DFT results

TaW7As8 (Cm) / r²SCAN / computed energy band gap: 0.00 eV
Ag2S (P212121), (001) surface, 3.5 Å film / r²SCAN / EA: 3.99 eV; vs measured: Ag2S (P21/c): electron affinity = 3.66 eV
Mg2TiSn (No. 123), lead substitutional on magnesium, substituted fraction x = 1/16 / r²SCAN / length of lattice vector a: 4.254 angstrom / lattice constant c: 4.417 angstrom / average distance from the dopant site to its 12 nearest neighbors: 3.076 angstrom / relative change in mean atomic volume: 1.231 %
VPt4SSe9 (No. 156), antimony substitutional on selenium (site 8 of 9), substituted fraction x = 1/27 / PBEsol+DMFT / largest local d moment surviving at long times in the paramagnet: 1.627 μ_B / maximum instantaneous local moment of a d shell: 2.244 μ_B
Na2ScSbSe4 (P2/m), Sn substituting for Sb, 1 in 4 / TASK (remark: doubtful: the moment doesn't fit the electron count, so bands are partly filled on this k-mesh) / M_tot per cell: 0.658 μ_B / max. atomic spin moment m_s: 0.141 μ_B
wolframite-type GaTaO4 (P2/c), Te substituting for Ga, 1 in 4 / LDA / computed widest DOS gap near the Fermi level E_F: 2.201 eV / computed HOMO-LUMO energy gap ΔE_HL: 0.000 eV; vs measured: undoped GaTaO4 (P2/c): band gap = 4.61 eV (powder, diffuse reflectance)
Ti3VC3 (No. 63), neutral vacant carbon site (site 1 of 2), 28-atom simulation cell / optB88-vdW (remark: doubtful: the average over energy may be far from the value at the Fermi level itself, and can even change the other way) / density of states within about 0.4 eV of the Fermi energy: 0.529 states/eV per atom
Cd3ZnS3Te (No. 156), (11-20)-oriented surface, d_slab = 8.3 Å / HSE / EA: 3.69 eV
ScHf2Zr4 (No. 166), (0001)-oriented surface, d_slab = 17.9 Å / HSE / electron work function: 4.51 eV
IrNi7GeSi7 (No. 6) / optPBE-vdW / density of states within about 0.4 eV of the Fermi energy: 0.303 states/eV per atom
Cs4Li3AgTi2Te8 (No. 5) / r²SCAN / electron effective mass: 1.72 m_0
MgV2O4 (R3m), Al substituting for Mg (4-fold site), 1 in 4 / mBEEF / density of states within about 0.4 eV of the Fermi energy: 0.502 states/eV per atom / spin polarisation in the vicinity of the Fermi level: 60.81 % / M_tot per cell: 15.35 μ_B / max. atomic spin moment m_s: 2.155 μ_B
wurtzite aluminum arsenide / SG4 / average volume per atom: 22.7 Å^3/atom; vs measured: AlAs (F-43m): volume = 22.67 Å³/atom (diffraction)
BaTaRhO6 (P312) / r2SCAN+rVV10 / computed widest DOS gap near the Fermi level E_F: 1.570 eV / computed HOMO-LUMO energy gap ΔE_HL: 0.000 eV
HfS3 (P21/m), Li substituting for Hf, 1 in 8 / HSE06+D3(BJ) / computed widest DOS gap near the Fermi level E_F: 0.795 eV / computed HOMO-LUMO energy gap ΔE_HL: 0.230 eV / M_tot per cell: 1 μ_B / max. atomic spin moment m_s: 0.213 μ_B; vs measured: undoped HfS3 (ZrSe3 type, P21/m): optical gap = 2.8 eV (optical absorption)
In4Ga2P3Sb3 (No. 1), neutral vacant indium site (site 1 of 4), 36-atom supercell, referenced to the pure elements / r²SCAN / ΔE_f: 2.62 eV
Al6As5Sb (No. 146) / HSE / computed widest DOS gap near the Fermi level E_F: 2.109 eV / computed HOMO-LUMO energy gap ΔE_HL: 2.109 eV
Sn2Ge2BSi7 (No. 8), long dopant–dopant distance / r2SCAN-L (remark: doubtful: it includes the strain energy of another functional's geometry) / pair binding energy (negative = bound): -0.179 eV
MgRuO4 (No. 13) / GGA-PBEsol / K_0: 143 GPa
LaAu2In (P63/mmc) / MACE-MPA-0 (machine-learned potential) / average volume per atom: 24.4 Å^3/atom
skutterudite IrP3 (Im-3), As substituting for P, 1 in 24 / HISS+SOC / computed widest DOS gap near the Fermi level E_F: 1.016 eV / computed HOMO-LUMO energy gap ΔE_HL: 1.016 eV
MnFeAs (No. 216) / LDA (remark: doubtful) / density of states within about 0.4 eV of the Fermi energy: 0.772 states/eV per atom / spin polarisation in the vicinity of the Fermi level: 91.94 % / max. atomic spin moment m_s: 3.242 μ_B; vs measured: MnFeAs (tetragonal, P4/nmm): ordered moment = 3.6 μB (for Mn, 290 K)
Ta3C2N (No. 40) / rVV10 (remark: doubtful: it includes the strain energy of another functional's geometry) / heat of formation: -0.51 eV atom⁻¹
CaSn2S3 (No. 139), (110)-oriented surface, d_slab = 8.6 Å / HSEsol / EA: 3.07 eV